Computed values

Within vdW-DF2, DyVO4 [I41/amd] (remark: 4f levels left out) is found to have a theoretical E_g (direct) of 2.73 eV. Experiment gives it a band gap of 3.65 eV (powder, diffuse reflectance).
graphite (C) [#194] was studied in r2SCAN+D4, where its a-axis lattice constant equals 2.453 Å and its unit-cell edge length c equals 6.752 Å. Experiment gives it a = 2.47, c = 6.724 Å (2H graphite, X-ray powder diffraction).
the vanadium silicide V5Si3 [#140] was studied in PBEsol, where its heat of formation equals -0.64 eV per atom. When it is measured, the formation enthalpy is -393 kJ/mol, or -0.509 eV/atom (298 K).
CsGdHgSe3 [Cmcm] (on the r2SCAN+rVV10 structure) was studied in LC-ωPBE, where its theoretical energy gap equals 6.88 eV. As measured, CsGdHgSe3 (Cmcm) has a band gap of 2.53 eV (orthorhombic, single crystal, (001) face).
Within r2SCAN+rVV10, Na2Mg(CO3)2 [R-3] is found to have an a-axis lattice constant of 4.913 Å and a unit-cell edge length c of 16.115 Å. In experiments on it, a = 4.939, c = 16.382 Å (single crystal, synchrotron single-crystal XRD).
PbCuAsS3 [Pmn21] was studied in HSE06, where its ε(0) equals 16.9. As measured, it has a static permittivity of 40 (seligmannite, 295 K, at 2 GHz).
Within vdW-DF2, hcp Ru is found to have a bulk modulus B of 248 GPa. As measured, Ru (P63/mmc) has a bulk modulus of 327.1 GPa.
Within r2SCAN+D3, CuFeSe2 [P-42m] (remark: D3 may have made this false) is found to have a μ_spin(Fe) of 3.25 μB.
antifluorite Na2S [Fm-3m] was studied in revTPSS, where its bulk modulus B equals 28 GPa. Measurements on it find a bulk modulus of 49.4 GPa (antifluorite).
LiEuPSe4 [Ama2] was studied in vdW-DF2, where its heat of formation equals -0.91 eV per atom.
Within HISS, ZnCr2O4 [Fd-3m] (on the r2SCAN+U structure) is found to have a theoretical energy gap of 5.90 eV.
cubic Fe3O4 was studied in r2SCAN+rVV10, where its volume per atom equals 10.3 Å^3/atom. In the lab, it shows a volume of 10.53 Å³/atom (8 K, diffraction).
Within HSE06, perovskite YFeO3 (on the r2SCAN+U structure) is found to have a theoretical E_g (direct) of 3.66 eV. As measured, it has a band gap of 2.58 eV.
rock-salt NaCl [#225] was studied in optB86b-vdW, where its longitudinal sound speed c_l equals 4.71 km/s, its transverse acoustic velocity equals 2.75 km/s and its θ_D equals 320 K. When NaCl (Fm-3m) is measured, the longitudinal speed of sound is 4.51 km/s (halite), the transverse speed of sound is 2.7 km/s (298 K) and the Debye temperature is 281 K (representative value).
Within RPBE, chalcopyrite AgGaTe2 is found to have a heat of formation of -0.31 eV per atom. Measurements on AgGaTe2 (I-42d) find a formation enthalpy of -140.2 kJ/mol, or -0.3633 eV/atom.
Within r²SCAN, the rhenium carbide Re2C [#194] is found to have a bulk modulus B of 426 GPa. As measured, Re2C (P63/mmc) has a bulk modulus of 375 GPa (single crystal, single-crystal XRD under compression).
Within LDA, MoPt [Pmma] is found to have an a-axis lattice constant of 4.429 Å, a b-axis lattice constant of 2.703 Å and a unit-cell edge length c of 4.885 Å. Experimentally, it has a = 4.475, b = 2.729, c = 4.914 Å (on the paper's own axes).
Within r2SCAN+D4, SbSeI [#62] is found to have a volume per atom of 32.5 Å^3/atom. In experiments on it, the volume is 31.15 Å³/atom (diffraction).
Within RPA, UO2 [Fm-3m] (on the r2SCAN+U structure) (remark: from α-U and O₂ molecules) is found to have a heat of formation of -3.31 eV per atom. When it is measured, the formation enthalpy is -1084 kJ/mol (CaF2 type, 298 K).
sanbornite (BaSi2O5) was studied in RPBE, where its high-frequency dielectric constant ε_∞ equals 2.66.
α-Li2IrO3 [C2/m] was studied in r2SCAN+rVV10, where its heat of formation equals -1.57 eV per atom.
Within r²SCAN, TbPO4 [#141] is found to have a bulk modulus B of 154 GPa.
Within r2SCAN+D3, the Ce-Rh-In compound CeRhIn5 [#123] is found to have an a-axis lattice constant of 4.658 Å and a unit-cell edge length c of 7.487 Å. In the lab, it shows a = 4.656, c = 7.542 Å (tetragonal).
Within r2SCAN+rVV10, α-AgGaO2 is found to have a volume per atom of 11.8 Å^3/atom. When AgGaO2 (Pna21) is measured, the volume is 13.59 Å³/atom (293 K, diffraction).
Within HSE06+D3, the barium lanthanum zinc oxide BaLa2ZnO5 [#140] is found to have an ε(0) of 26.9. Experimentally, it has a static permittivity of 20.3 (polycrystal, microwave dielectric measurement).
the Mn-Ni compound MnNi [#123] was studied in PET-OMat (a learned potential that was trained on PBE), at its own relaxed structure and not DFT's (remark: in space group Pm-3m), where its volume per atom equals 12.3 Å^3/atom. As measured, it has a volume of 11.89 Å³/atom (diffraction).
Within revPBE, Reuss's bound, as under hydrostatic pressure, the barium manganese fluoride BaMnF4 [#36] is found to have a bulk modulus B of 45 GPa.
the strontium magnesium fluoride SrMgF4 [#4] was studied in MS2, where its theoretical E_g (direct) equals 7.23 eV.
LiCaAlF6 [P-31c] was studied in r2SCAN0, where its volume per atom equals 11.4 Å^3/atom. When it is measured, the volume is 11.63 Å³/atom (diffraction).
Within G0W0@PBE, SnGeS3 [#14] (on the r2SCAN+rVV10 structure) is found to have a theoretical E_g (direct) of 2.52 eV. When it is measured, the band gap is 2.23 eV.
Within HSEsol, Si-I is found to have a θ_D of 656 K. Experimentally, it has a Debye temperature of 645 K (cubic, single crystal).
Within B3LYP, CeIn3 [Pm-3m] is found to have a μ_spin(Ce) of 1.02 μB. Experimentally, it has an ordered moment of 0.65 μB (AuCu3 type, for Ce).